According to DFT-PBEsol, Al-doped rutile TiO2 with 1 Al replacing Ti and 1 interstitial H per 8 formula units (most stable configuration found, (110)-oriented film coherently strained on IrO2, P1 symmetry, ideal rutile axes with a ≤ b) (remark: not checked against measurements) has a lattice constant a of 4.437 Å, a lattice constant b of 4.524 Å, a lattice constant c of 3.154 Å, a volume per formula unit of 31.66 Å³ and a largest deviation of a cell angle from 90° of 1.0 degrees.

At the DFT-PBEsol level, CsCl-type rhodium aluminide shows a lattice constant a of 2.972 Å. Experimentally, it has a = 2.986 Å (CsCl type).

At the r²SCAN+rVV10 level, Ruddlesden-Popper Sr3Ti2O7 with 1 Zr for Ti in 2 formula units (stress-free, space group C2, the ideal Ruddlesden-Popper cell's axes a ≤ b) (remark: not checked against measurements) shows a lattice constant a of 3.927 Å, a lattice constant b of 3.927 Å, a lattice constant c of 20.635 Å, a volume per formula unit of 159.11 Å³ and a mean bond angle at the anions that join octahedra of 171.3 degrees.

According to r²SCAN+rVV10, aluminum- and fluorine-doped TiO2 anatase (2 Al in place of titanium and 2 F in place of oxygen in 8 formula units) (lowest-energy configuration found, zero stress, space group P2221, axes of the ideal anatase cell with a ≤ b) (remark: not checked against measurements) has a lattice constant a of 3.734 Å, a lattice constant b of 3.734 Å, a lattice constant c of 9.524 Å, a volume per formula unit of 33.20 Å³ and a largest deviation of a cell angle from 90° of 0.1 degrees.

According to DFT (LDA), polar orthorhombic (Pca21) HfO2 with Ca on 3.12% of the cation sites and compensating vacancies on 1.56% of the O sites ((111) film at -3% biaxial strain, one quasi-random Hf31CaO63 cell) (remark: not checked against measurements) has a lattice constant a of 5.120 Å, a lattice constant b of 4.933 Å and a lattice constant c of 4.972 Å.

According to DFT-PBEsol, Al-doped rutile TiO2 with 2 Al replacing Ti and 1 O vacancy per 16 formula units (most stable configuration found, (110)-oriented film, +1% in-plane biaxial strain, Cm symmetry, axes of the ideal rutile cell, a ≤ b) (remark: not checked against measurements; the rutile cell can't hold a distortion that may lower it; for one orientation of the dopants) has a lattice constant a of 4.590 Å, a lattice constant b of 4.590 Å, a lattice constant c of 2.962 Å, a volume per formula unit of 31.21 Å³ and a largest deviation of a cell angle from 90° of 0.2 degrees.

At the DFT-r2SCAN level, polar orthorhombic ZrO2 (space group 29) with a cation-site Ce fraction of 6.25% ((001) film, equibiaxial strain -2%, one SQS realization, cell contents Zr30Ce2O64) (remark: not checked against measurements) shows a lattice constant a of 5.199 Å, a lattice constant b of 4.997 Å and a lattice constant c of 5.194 Å.

At the DFT-PBEsol level, Lu-doped rocksalt GaN with 33.3% of the cation sites substituted (fully relaxed Ga32Lu16N48 supercell, one special quasi-random structure) (remark: not checked against measurements) shows a lattice constant a of 4.459 Å.

According to DFT-PBEsol, GaN (wurtzite), Zn content 8.33% and Ge content 8.33% of cation sites (fully relaxed Ga40Zn4Ge4N48 supercell, one special quasi-random structure) (remark: not checked against measurements) has a lattice constant a of 3.184 Å and a lattice constant c of 5.192 Å.

According to DFT (LDA), rutile TiO2 with 4 Hf for Ti in 8 formula units (one quasi-random cell, stress-free, space group Cm, the ideal rutile cell's axes a ≤ b) (remark: not checked against measurements) has a lattice constant a of 4.683 Å, a lattice constant b of 4.683 Å, a lattice constant c of 3.062 Å, a volume per formula unit of 33.57 Å³ and a largest deviation of a cell angle from 90° of 0.6 degrees.

According to DFT-r2SCAN, polar orthorhombic (Pca21) HfO2 ((001) film at +3% biaxial strain) (remark: not checked against measurements) has a lattice constant a of 5.404 Å, a lattice constant b of 5.181 Å and a lattice constant c of 4.986 Å.

According to DFT-HSE06, w-ZnO:Ca with Ca at 8.33% of cation sites (fully relaxed Zn44Ca4O48 supercell, one special quasi-random structure) (remark: not checked against measurements) has a lattice constant a of 3.293 Å and a lattice constant c of 5.241 Å.

At the DFT (LDA) level, cubic zinc-blende AlN with Ge substituted on 12.5% of the cation sites and 4.17% of the cation sites left vacant for charge compensation (fully relaxed Al40Ge6N48 supercell, one special quasi-random structure) (remark: not checked against measurements) shows a lattice constant a of 4.353 Å.

At the DFT-r2SCAN level, Cd2PdSr [Cmcm, No. 63] (axes a < c < b) shows a lattice constant a of 4.442 Å, a lattice constant b of 10.687 Å and a lattice constant c of 8.117 Å. In the lab, Cd2PdSr (Cmcm) shows a = 4.435 Å (single crystal, single-crystal X-ray diffraction, on the paper's own axes).

At the DFT-r2SCAN level, Zr-doped wurtzite Al0.75Sc0.25N with Zr on 6.25% of cation sites and charge-compensating vacancies on 2.08% of cation sites ((0001) film, equibiaxial strain +2%, one SQS realization, cell contents Al32Sc12Zr3N48) (remark: not checked against measurements) shows a lattice constant a of 3.344 Å and a lattice constant c of 4.831 Å.

According to DFT-r2SCAN, La,Al-codoped polar orthorhombic (Pca2_1) HfO2 with La on 6.25% and Al on 6.25% of the cation sites and compensating vacancies on 3.12% of the O sites (fully relaxed Hf28La2Al2O62 supercell, one special quasi-random structure) (remark: not checked against measurements; the polar phase is strongly distorted) has a lattice constant a of 5.270 Å, a lattice constant b of 5.052 Å and a lattice constant c of 5.099 Å.

At the DFT-PBEsol level, Ruddlesden-Popper Ba2TiO4 ((001) film at -2% biaxial strain, space group I4/mmm, the ideal Ruddlesden-Popper cell's axes a ≤ b) (remark: not checked against measurements) shows a lattice constant a of 3.906 Å, a lattice constant b of 3.906 Å, a lattice constant c of 13.412 Å, a volume per formula unit of 102.32 Å³ and a mean bond angle at the anions that join octahedra of 180.0 degrees.

According to r²SCAN+rVV10, lutetium-doped Al0.75Sc0.25N, hexagonal BN-like polymorph with planarity enforced, 2.08% cation-site doping (fully relaxed Al35Sc12LuN48 supercell, one special quasi-random structure) (remark: not checked against measurements) has a lattice constant a of 3.408 Å and a lattice constant c of 4.262 Å.

At the DFT-r2SCAN level, vacancy-compensated Dy-doped Pca2₁ HfO2, Dy on 12.5% of cation sites and vacancies on 3.12% of O sites (fully relaxed Hf28Dy4O62 supercell, one special quasi-random structure) (remark: not checked against measurements) shows a lattice constant a of 5.266 Å, a lattice constant b of 5.071 Å and a lattice constant c of 5.126 Å.

According to DFT-PBEsol, ferroelectric Pca21-phase HfO2 with uncompensated V_O (1.56% of O sites) ((111) film, biaxial misfit strain 0%, Hf32O63 computational cell) (remark: not checked against measurements) has a lattice constant a of 5.225 Å, a lattice constant b of 5.017 Å and a lattice constant c of 5.034 Å.

According to r²SCAN+rVV10, vacancy-compensated Y-doped Pca2₁ Hf0.5Zr0.5O2, Y on 6.25% of cation sites and vacancies on 1.56% of O sites ((001) film, equibiaxial strain -1%, one SQS realization, cell contents Hf15Zr15Y2O63) (remark: not checked against measurements) has a lattice constant a of 5.210 Å, a lattice constant b of 5.004 Å and a lattice constant c of 5.126 Å.

According to DFT-PBEsol, LiIr3 [Imm2] (axes a < c < b) has a lattice constant a of 2.666 Å, a lattice constant b of 8.668 Å and a lattice constant c of 4.654 Å. In the lab, LiIr3 (Imm2) shows a = 2.673, b = 8.695, c = 4.67 Å (diffraction, on the paper's own axes).

According to DFT-r2SCAN, KRh2As2 [I4/mmm] has a lattice constant a of 4.000 Å and a lattice constant c of 13.430 Å. Measurements on KRh2As2 (I4/mmm) find a = 3.987 Å.

At the RPBE level, ScNi2Ga [Fm-3m] shows a lattice constant a of 6.112 Å. When ScNi2Ga (Fm-3m) is measured, a = 6.025 Å.